Simulation summary

[r²SCAN] Mn3Ni2Si (Fd-3m): DOS near E_F (about ±0.4 eV) = 0.366 states/eV per atom, spin polarisation of the electronic states near the Fermi level = 7.44 %, highest spin magnetic moment among all atomic sites = 3.581 μB
[r²SCAN] ordered Sn0.5Si0.5O2 (Cmmm), (010) facet, 9.8 Å thick (remark: doubtful: it includes the strain energy of another functional's geometry): E_surf = 1.54 J m⁻²
[LDA] BaFe2P2 (I4/mmm), (100) facet, 7.6 Å thick (remark: doubtful): DOS near E_F (about ±0.2 eV) = 1.249 states/eV per atom
[PBEsol] ordered KCl0.75Br0.25 (R-3m), Sr_K center (next to 6 Cl), biaxial ε_∥ = +1% in (0001) ({111} in cubic indices), 1/16 substitution: lattice constant a = 4.511 Å, lattice constant c = 43.96 Å, ⟨d_NN⟩ (dopant site, 6-fold coordination) = 2.923 Å, volume change per atom = 1.387 %
[PBE] RuNi (R-3m), (11-20) facet, 5.2 Å thick: DOS near E_F (about ±0.2 eV) = 2.163 states/eV per atom
[HSEsol] K3NbO8 (I-42m), neutral O vacancy (3-fold site), 24-atom cell: calculated maximum bandgap in the neighbourhood of the Fermi energy = 4.411 eV, calculated highest occupied to lowest unoccupied eigenvalue gap = 4.411 eV
[PBEsol] Al2AsBi (P3m1), (11-20) facet, 6.4 Å thick: E_surf = 0.49 J m⁻²
[PBEsol] copper aluminum telluride (R-3m): lattice constant a = 3.956 Å, lattice constant c = 19.20 Å
[PBE+D3(BJ)] Zn6S5Se (P3m1), neutral Se interstitial, 36-atom cell, from the pure elements: ΔE_f = 2.68 eV
[PBE] wurtzite aluminum nitride (P63mc), (10-10) facet, 8.1 Å thick: conduction band minimum below the vacuum level = 3.10 eV [experiment: AlN (wurtzite, P63mc): electron affinity 1.9 eV (298 K)]
[PBE] Y2ScAl3N6 (C2/m): direction-averaged hole mass m_h (harmonic mean) = 0.457 m₀, highest Γ-point phonon frequency of the simulation cell = 646.2 cm^-1
[PET-OMAD-S (machine-learned potential)] ordered NbS0.75Se1.25 (P3m1), Br_Se center (site 5 of 5), site fraction 1/15 (remark: doubtful: it includes the strain energy of another functional's geometry): ΔE_sub = -0.52 eV
[PBE] Ba2SrCaTi4O12 (I4/mmm) (remark: doubtful: it includes the strain energy of another functional's geometry): formation energy per atom = -3.08 eV/atom
[SevenNet-l3i5 (machine-learned potential)] HgZnSeTe (R3m): K_0 = 41 GPa
[PBE] B3N2As (Imm2), (100) facet, 7.1 Å thick: calculated minimum direct band gap = 1.531 eV
[r²SCAN] lithia (R-3m), N_O center, 12.5% N-doped, under +2% (111) epitaxial strain: lattice constant a = 3.291 Å, lattice constant c = 7.983 Å, ⟨d_NN⟩ (dopant site, 8-fold coordination) = 2.050 Å, volume change per atom = 1.971 %
[LDA] HfTi2N3 (C2/c): formation energy per atom = -2.40 eV/atom
[PBE] Au4Ag (C2/m), (001) facet, 6.1 Å thick (remark: doubtful: it includes the strain energy of another functional's geometry): E_surf = 0.81 J m⁻²
[PBE] ordered Mg0.25Zn0.75Te (Amm2), Sb_Te center (next to 1 Mg and 3 Zn), 6.25% Sb-doped, under -0.75% (001) epitaxial strain: calculated maximum bandgap in the neighbourhood of the Fermi energy = 1.144 eV, calculated highest occupied to lowest unoccupied eigenvalue gap = 0.000 eV [experiment: undoped Mg0.25Zn0.75Te (alloy, F-43m): band gap 2.4 eV (UV-vis-NIR transmittance)]
[PBE] vacancy-ordered double perovskite potassium hexachlorohafnate: average volume per atom = 29.8 Å³ per atom
[LDA] InAlAsSb (R3m) (remark: doubtful): DOS near E_F (about ±0.2 eV) = 0.041 states/eV per atom
[PBEsol] BaMgGe, (100)-oriented slab, thickness ~12 Å, Ag replacing the outermost Mg atoms: DOS near E_F (about ±0.2 eV) = 0.603 states/eV per atom
[PBEsol] Ru2Pt5Ge2Si2 (P3m1): average volume per atom = 15.4 Å³ per atom
[r2SCAN+rVV10] α-mercurous molybdate, free-standing 2D crystal, 1-layer: direction-averaged hole mass m_h (harmonic mean) = 0.806 m₀